## orthorhombic ScB2N3 [Amm2, orthorhombic]
HSE06 results
volume: 10.3 Å3/atom

## trigonal Se [P3_121, trigonal], [11-20]–[0001] shear strain: +1.5%
HSE06+D3 results
theoretical energy band gap: 2.07 eV
observed: unstrained Se (trigonal, P3121): band gap = 1.87 eV

## monoclinic CaCuAuSn2 [Cm, monoclinic]
SOGGA results
remark: doubtful: it includes the strain energy of another functional's geometry
energy relative to the ordered P2/c structure: -1.829 meV per atom

## tetragonal In3GaN4 [I-42m, tetragonal]
PBEsol results
GH: 62.56 GPa
Young's modulus (Voigt–Reuss–Hill average): 164.2 GPa
elastic stiffness c11: 193.1 GPa
elastic stiffness c12: 122.8 GPa
elastic stiffness c13: 123.2 GPa
elastic stiffness c33: 190.1 GPa

## orthorhombic Ti2ZnO [Cmcm, orthorhombic]
HSE06 results
formation energy per atom: -1.35 eV/atom

## tetragonal Nb5MnIr4 [P4/mmm, tetragonal]
PBEsol results
volume: 15.3 Å3/atom

## monoclinic Mn3Co2IrSi6 [C2/m, monoclinic]
SevenNet-0 (machine-learned potential) results
GH: 43.76 GPa
Young's modulus (Voigt–Reuss–Hill average): 121.8 GPa
VRH Poisson's ratio: 0.392
longitudinal sound velocity vl (polycrystalline): 5.630 km/s
transverse acoustic velocity vT in polycrystalline form: 2.374 km/s
Debye temperature derived from elastic moduli: 354.4 K

## monoclinic CsGaSe3 [Cc, monoclinic], [100]–[010] shear strain: +4.5%
AK13 results
reciprocal of the direction-averaged inverse hole effective mass: 3.328 m₀

## rhombohedral Ag3Au3O4 [R-3m, rhombohedral], +3.6% [0001] uniaxial strain
LDA results
electronic density of states near the Fermi level (within about 0.2 eV): 0.749 states/eV per atom

## monoclinic LaWN3 [C2/m, monoclinic]
PBEsol results
formation energy per atom: -1.02 eV/atom

## cubic KMnCl3 [Pm-3m, cubic], pressure: 2 GPa
HSE06 results
remark: doubtful
effective mass of electrons: 0.34 m₀

## Ba2MnMoO6 [Fm-3m], at 10 GPa
PET-OMat-S (machine-learned potential) results
volume: 13.2 Å3/atom
observed: Ba2MnMoO6 (Fm-3m) at ambient pressure: volume = 13.62 Å³/atom (diffraction)

## tetragonal CaAuCdGe2 [I-4m2, tetragonal]
MACE-MPA-0 (machine-learned potential) results
elastic stiffness c44: 10.23 GPa
VRH Poisson's ratio: 0.388
longitudinal sound velocity vl (polycrystalline): 3.320 km/s
transverse acoustic velocity vT in polycrystalline form: 1.421 km/s
Debye temperature derived from elastic moduli: 171.6 K

## hexagonal close-packed Rh
LDA results
remark: doubtful
Fermi velocity averaged over the Fermi surface: 3.971 10⁵ m/s

## NpSe [Pm-3m]
MS1 results
net magnetic moment μ: 2.47 Bohr magnetons per atom

## monoclinic Ti3V2N4 [C2/m, monoclinic], pressure: 4 GPa
PBEsol results
volume: 9.7 Å3/atom

## monoclinic Co2Fe2Ni3 [Cm, monoclinic]
BEEF-vdW results
theoretical energy band gap: 0.00 eV

## monoclinic Be2Ge2P3Bi [C2, monoclinic]
r²SCAN results
reciprocal of the direction-averaged inverse hole effective mass: 0.196 m₀
GH: 57.29 GPa
Young's modulus (Voigt–Reuss–Hill average): 137.8 GPa
VRH Poisson's ratio: 0.203
longitudinal sound velocity vl (polycrystalline): 5.598 km/s

## hexagonal Fe3N [P6_322, hexagonal]
PBEsol results
electronic density of states near the Fermi level (within about 0.2 eV): 0.861 states/eV per atom
DOS spin polarization near EF: -34.92 %
highest spin moment of any atom: 1.954 μB
magnetocrystalline anisotropy energy E_MCA (positive favors an easy axis): -0.015 meV per atom
magnetocrystalline anisotropy energy per unit volume (positive values favor an easy axis): -0.252 MJ/m³
local orbital moment on the most magnetic species: 0.038 μB
observed: ordered moment = 2.2 μB (powder, for Fe, 4.2 K, time-of-flight neutron diffraction)

## tetragonal Cs2LiLuI6 [P4/mmm, tetragonal], P4/mmm site ordering, fraction of unlike pairs = 33%
r²SCAN results
volume: 44.2 Å3/atom

## triclinic C50H48N6S2 [P-1, triclinic]
mBEEF results
remark: doubtful
reciprocal of the direction-averaged inverse hole effective mass: 2.510 m₀

## L12 Ni3Fe [Pm-3m]
LDA results
electronic density of states near the Fermi level (within about 0.2 eV): 0.777 states/eV per atom
Fermi velocity averaged over the Fermi surface: 3.073 10⁵ m/s
DOS spin polarization near EF: -59.69 %
highest spin moment of any atom: 2.757 μB
observed: ordered moment = 2.99 μB (Cu3Au type, for Fe, ordered state)

## rhombohedral In3GaAsSb3 [R3m, rhombohedral], biaxial ε∥ = +1.6%, (10-10) plane
PBEsol results
lattice parameter along the a axis: 4.442 Å
cell parameter along the c axis: 44.51 Å
calculated density: 5.520 g/cm^3
mean NN distance: 2.705 Å
min. As–1NN distance: 2.659 Å
d_max from As to its first coordination shell: 2.718 Å

## orthorhombic Hf3Sn [Cmcm, orthorhombic]
WC results
electronic density of states near the Fermi level (within about 0.2 eV): 0.731 states/eV per atom

## zircon-type HfSiO4, -0.5% [001] uniaxial strain
GLLB-SC results
remark: doubtful: the result may have an error that comes from the set-up or the analysis
effective mass of electrons: 2.10 m₀

## tetragonal UCoP2 [P4/nmm, tetragonal], +1% [001] uniaxial strain
HSE06 results
theoretical energy band gap: 0.00 eV

## C16 Al2Cu, biaxial ε∥ = +1.2%, (100) plane
r2SCAN+D3(BJ) results
volume: 14.3 Å3/atom
observed: unstrained Al2Cu (I4/mcm): volume = 14.96 Å³/atom (diffraction)

## rhombohedral Au4AgCuAl2 [R-3m, rhombohedral]
MACE-MPA-0 (machine-learned potential) results
volume: 16.4 Å3/atom

## orthorhombic PtCuF4 [Immm, orthorhombic], -1.5% [100] uniaxial strain
HSE06 results
remark: doubtful: the k-mesh, or the interpolation on it, may be too coarse
highest spin moment of any atom: 0.710 μB

## MgSn2I6 [C2/m]
r2SCAN+rVV10 results
average Sn-site bond length (6 nearest neighbors): 3.176 Å

## orthorhombic IrCo6Ni5 [Cmmm, orthorhombic], +3% [001] uniaxial strain
r²SCAN results
theoretical energy band gap: 0.00 eV

## WNI, two-dimensional (2D) nanosheet
HSE06 results
theoretical energy band gap: 0.00 eV